First-principles data

At the rev-vdW-DF2 level, 1T-ferrous iodide shows a formation energy of -0.08 eV atom⁻¹. In experiments on it, the formation enthalpy is -105 kJ/mol (298 K).

According to MACE-MPA-0 (a learned potential that was trained on PBE), at its own relaxed structure and not DFT's, B20 chromium monosilicide has an atomic volume of 12.5 Å^3/atom. As measured, it has a volume of 12.33 Å³/atom (diffraction).

According to r2SCAN-L, B1 calcium sulphide has a unit-cell parameter a of 5.665 Å. As measured, it has a = 5.695 Å (powder, 298 K).

At the rVV10 level, body-centered cubic tantalum metal shows a magnetization M of 0.00 μB/atom.

At the B3LYP level, MoPt2-type VPt₂ shows a m_spin(V) of 1.74 μB.

According to HSE06 with spin-orbit coupling, monoclinic Rb₂Zn₃(SeO₃)₄ [P2₁/c, monoclinic] (using the r²SCAN-relaxed structure) has a theoretical electronic band gap of 5.64 eV.

At the DFT-HSE06 level, MgTa2O6 [P42/mnm] shows a formation energy of -2.97 eV atom⁻¹.

According to PBE0, rock-salt ytterbium monotelluride has a highest phonon frequency as q → 0 including the nonanalytic term of 140 1/cm and a LO phonon frequency at Γ of 140 1/cm. Measurements on YbTe (Fm-3m) find a zone-centre LO phonon of 145 cm⁻¹ (IR).

According to HSE06+D3, corundum-type Mg₄Nb₂O₉ has an ε_inf of 3.64.

According to DFT-r2SCAN, Bi7O5F11 [C2] has a formation energy of -2.20 eV atom⁻¹.

At the AM05 level, CsCl-type HoRh shows an atomic volume of 18.9 Å^3/atom. When HoRh (Pm-3m) is measured, the volume is 19.44 Å³/atom (diffraction).

According to rev-vdW-DF2, monoclinic cadmium tetraphosphide [P2₁/c, monoclinic] has a unit-cell parameter a of 5.278 Å, a lattice constant b of 5.167 Å, a c-axis length of 7.668 Å and a crystallographic angle β of 99.42 deg. Experiment gives it a = 5.27, b = 5.19, c = 7.66 Å (X-ray diffraction, on the paper's own axes).